First-principles data

At the HSEsol level, GeScSbS4 (F222, orthorhombic) shows a calculated VBM–CBM gap of 0.31 eV.

At the PBE level, HfSnO4 (010) (Cmmm, orthorhombic) (film thickness 10.3 Å) shows an electron affinity of 5.75 eV.

According to LDA, the (100) surface of In6Al (C2/m) (11.7 Å film) has a density of electronic states g(E) within roughly 0.2 eV on either side of the Fermi level of 0.506 states/eV per atom.

At the r2SCAN+D3(BJ) level, a neutral W-on-Ta antisite in TaWS3Se (P3m1) (24-atom cell) shows an average displacement of first-nearest-neighbor atoms away from the defect site of -0.030 Å and a maximum host-atom displacement of 0.049 Å.

According to PBE0@PBE, a thin film exposing the (110) face of silicon(IV) oxide (thickness of about 12 Å, with substitution of the outermost O by S) has a calculated smallest direct gap of 5.264 eV.

According to PET-OMat-S (machine-learned potential), C54 titanium digermanide (Fddd, orthorhombic) has a volume per atom of 16.2 Å3/atom. Experiment gives it a volume of 15.97 Å³/atom (diffraction).

At the HSE06@PBE level, the (11-20) surface of AlGaO3 (R3c) (9.7 Å film) shows a calculated VBM–CBM gap of 4.12 eV. In the lab, AlGaO3 (alloy, R-3c) shows a band gap of 6.45 eV (film, XPS energy-loss onset).

At the PBE level, wurtzite mercury(II) telluride (10-10) (P6_3mc, hexagonal) (film thickness 8.0 Å) shows an ionization energy of 4.99 eV. Experimentally, HgTe (F-43m) has an ionisation energy of 5.5 eV (photoelectric threshold).

According to PBEsol, a neutral vacancy on the Ge sublattice in A15 triniobium germanide (Nb-rich case, periodic cell with 32 atoms) has a formation energy E_f of 3.34 eV.

According to PBEsol, AuCuSn2 (11-20) (P-6m2, hexagonal) (film thickness 8.5 Å) has a specific surface energy of 0.87 J/m².

At the LDA level, a two-dimensional (2D) nanosheet of Bi4S3Se3 (Pm, monoclinic) (2L) (remark: doubtful) shows an electron affinity of 4.66 eV.

At the MACE-MPA-0+D3(BJ) (machine-learned potential) level, In6Te2Se3S (Cm) shows a volume per atom of 31.4 Å3/atom.

At the r²SCAN level, a neutral vacancy on the F sublattice in cubic rubidium trifluorocadmate (Pm-3m, cubic) (vs. pure elements, 40 atoms/cell) shows a formation energy E_f of 5.41 eV.

According to rVV10, a P dopant on a Se site (3-fold site) in GeSc2Se2Te2 (R3m, rhombohedral) (substituted fraction x = 1/8) has a lattice constant a of 4.002 Å, a lattice parameter c of 40.80 Å, an avg. dopant–NN distance (3 neighbors) of 2.510 Å and a per-atom volume change ΔV/V_0 of -1.026 %.

According to PBEsol, TiNbSi4 (110) (F222, orthorhombic) (film thickness 8.3 Å) has a vacuum work function of 4.28 eV.

At the r²SCAN level, BST 50/50 (P4mm, tetragonal) shows a volume per atom of 12.4 Å3/atom.

At the PBE level, a neutral Au-on-Mg antisite in Au3Mg2 (P-3m1, trigonal) (Mg-rich case, periodic cell with 30 atoms) (remark: doubtful: it includes the strain energy of another functional's geometry) shows a formation energy E_f of 1.57 eV.

At the MACE-MPA-0 (machine-learned potential) level, RuCoZnGe (110) (F-43m, cubic) (film thickness 6.2 Å) shows a specific surface energy of 1.43 J/m².

According to LDA, ZrGeSi4N8 (Pm, monoclinic) has a hole eff. mass (directional harmonic avg.) of 1.166 m_e.

According to r²SCAN, Ge3Si3N8 (P-6) has a lattice constant a of 7.824 Å and a lattice parameter c of 2.991 Å.

At the PBEsol level, Cd3ZnSe4 (P-43m) shows a volume per atom of 27.0 Å3/atom.

At the LAK level, a (010) slab of hydrophilite (calcium dichloride) (film thickness 19.2 Å) shows a calculated VBM–CBM gap of 5.89 eV. When bulk CaCl2 (Pnnm) is measured, the band gap is 10.5 eV (single crystal, XPS and quantum yield).

According to r2SCAN+D4, dilithium metasilicate (110) (Cmc2_1, orthorhombic) (film thickness 13.7 Å) has an electron affinity of 2.01 eV.

At the LDA level, dhcp aluminium (0001) (film thickness 16.6 Å) shows a calculated VBM–CBM gap of 0.00 eV. In the lab, bulk Al (Fm-3m) shows a band gap of 0 eV (a metal, no gap).